Computed values

When AuGe4P2 [C2/m] is calculated with r²SCAN, the electronic density of states near the Fermi level (within about 0.2 eV) is 0.267 states/eV per atom.

We ran TM on Heusler TiCo2Al [Fm-3m] and found that its electronic density of states near the Fermi level (within about 0.2 eV) is 0.352 states/eV per atom, its Fermi-surface average of vF is 3.760 10⁵ m/s, its spin polarization ratio near the Fermi energy is 99.88 % and its highest spin moment of any atom is 0.656 Bohr magnetons. Experiment gives it an ordered moment of 0.35 μB (for Co).

When Ta2CrAg [P4/mmm] is calculated with vdW-DF3-opt2, the electronic density of states near the Fermi level (within about 0.2 eV) is 0.899 states/eV per atom and the Fermi-surface average of vF is 2.837 10⁵ m/s.

When ScGe3 [Cmcm] is calculated with SOGGA, the electronic density of states near the Fermi level (within about 0.2 eV) is 0.346 states/eV per atom.

When Ti3S4SeTe [P3m1] (at a pressure of 2 GPa) is calculated with r²SCAN+D3(BJ), the electronic density of states near the Fermi level (within about 0.2 eV) is 0.303 states/eV per atom.

We ran WC on ScAs [P63/mmc] (in the ScSb lattice) and found that its electronic density of states near the Fermi level (within about 0.2 eV) is 0.192 states/eV per atom and its Fermi-surface average of vF is 3.868 10⁵ m/s.

We ran r²SCAN+rVV10 on CaMgAuSi2 [I-4m2] and found that its electronic density of states near the Fermi level (within about 0.2 eV) is 0.196 states/eV per atom.

When Nb2Ru5Al [Pmmm] is calculated with MS-B86bl, the electronic density of states near the Fermi level (within about 0.2 eV) is 0.853 states/eV per atom.

We ran r²SCAN+D4 on SeTe [C2/m] and found that its electronic density of states near the Fermi level (within about 0.2 eV) is 0.308 states/eV per atom.

We ran r²SCAN+D3(BJ) on W2TiS2Se4 [P3m1] (-2.4% uniaxial strain along [11-20]) and found that its electronic density of states near the Fermi level (within about 0.2 eV) is 0.227 states/eV per atom, its strain energy Es is 6.875 meV per atom and its σ_uniaxial (tensile > 0) is -4.519 GPa.

We ran AM05 on CuZrP2 [P4/nmm] and found that its electronic density of states near the Fermi level (within about 0.2 eV) is 0.328 states/eV per atom.

We ran r²SCAN on Ti2Pt3 [Cmcm] (+0.8% uniaxial deformation along [001]) and found that its electronic density of states near the Fermi level (within about 0.2 eV) is 0.578 states/eV per atom, its strain energy Es is 0.712 meV per atom and its σ_uniaxial (tensile > 0) is 1.977 GPa.